## HgSe in No. 62, biaxially strained by -1.5% in the (100) plane
HSE06+D3(BJ) results
cell volume per atom: 26.1 Å³ per atom
measured: unstrained HgSe (F-43m): volume = 28.15 Å³/atom (diffraction)

## ZrMoN in P4/nmm, +1% uniaxial strain along [110]
PET-OMat-S (machine-learned potential) results
cell volume per atom: 13.6 Å³ per atom

## Ti2Si2TeSe in P4mm
GGA-PBEsol results
cell volume per atom: 17.3 Å³ per atom

## bismuthinite (Bi<sub>2</sub>S<sub>3</sub>) in No. 62
r2SCAN+D3(BJ)-ATM results
cell volume per atom: 25.2 Å³ per atom
measured: volume = 25.36 Å³/atom (diffraction)

## CsIn<sub>4</sub>Br<sub>5</sub> in No. 87
vdW-DF3-opt2 results
cell volume per atom: 37.8 Å³ per atom

## Co<sub>2</sub>NiAl<sub>3</sub> in No. 123
DFT-LDA results
cell volume per atom: 11.1 Å³ per atom

## BaSrAu2Si4P6 in Pm
SevenNet-0 (machine-learned potential) results
cell volume per atom: 23.8 Å³ per atom

## SnPbF2Br2 in Pm
r2SCAN+rVV10 results
cell volume per atom: 26.2 Å³ per atom

## Ga<sub>3</sub>AlNAs<sub>3</sub> in No. 25
PET-OMAD-S (machine-learned potential) results
cell volume per atom: 19.0 Å³ per atom

## AgCu in No. 123
GGA-PBEsol results
cell volume per atom: 14.1 Å³ per atom

## Y<sub>4</sub>Te<sub>3</sub>S<sub>4</sub> in No. 12
PET-MAD-S 1.6 (machine-learned potential) results
cell volume per atom: 27.9 Å³ per atom

## Sc2PdLi in Immm
SevenNet-0 (machine-learned potential) results
cell volume per atom: 18.7 Å³ per atom

## In<sub>2</sub>Al<sub>4</sub>P<sub>3</sub>As<sub>3</sub> in No. 156
GGA-PBEsol results
cell volume per atom: 23.2 Å³ per atom

## K3In2Br5 in I4/mmm
r²SCAN results
cell volume per atom: 36.2 Å³ per atom

## RbNaZn<sub>2</sub>Bi<sub>2</sub> in No. 164
GGA-PBEsol results
cell volume per atom: 29.4 Å³ per atom

## K2In2PbSn in P4mm
BLYP results
cell volume per atom: 38.5 Å³ per atom

## La<sub>2</sub>Cl<sub>3</sub>I<sub>3</sub> in No. 174
GGA-PBEsol results
cell volume per atom: 30.8 Å³ per atom

## Ga<sub>2</sub>SbAs in No. 122
SevenNet-l3i5 (machine-learned potential) results
cell volume per atom: 26.6 Å³ per atom

## Mg<sub>3</sub>Sc<sub>2</sub>Au<sub>2</sub>Zn in No. 115
SevenNet-l3i5 (machine-learned potential) results
cell volume per atom: 19.0 Å³ per atom

## CsBrF<sub>2</sub> in No. 58, biaxially strained by +1.5% in the (010) plane
WC results
cell volume per atom: 26.0 Å³ per atom

## LaAl<sub>3</sub> in No. 59
GGA-PBEsol results
cell volume per atom: 21.5 Å³ per atom

## double perovskite Cs2AgSbBr6 in Fm-3m
r²SCAN results
cell volume per atom: 35.5 Å³ per atom

## Mg3Ga in Pm-3m
WC results
cell volume per atom: 20.5 Å³ per atom

## TaZr<sub>2</sub>TiN<sub>4</sub> in No. 25
GGA-PBEsol results
cell volume per atom: 10.8 Å³ per atom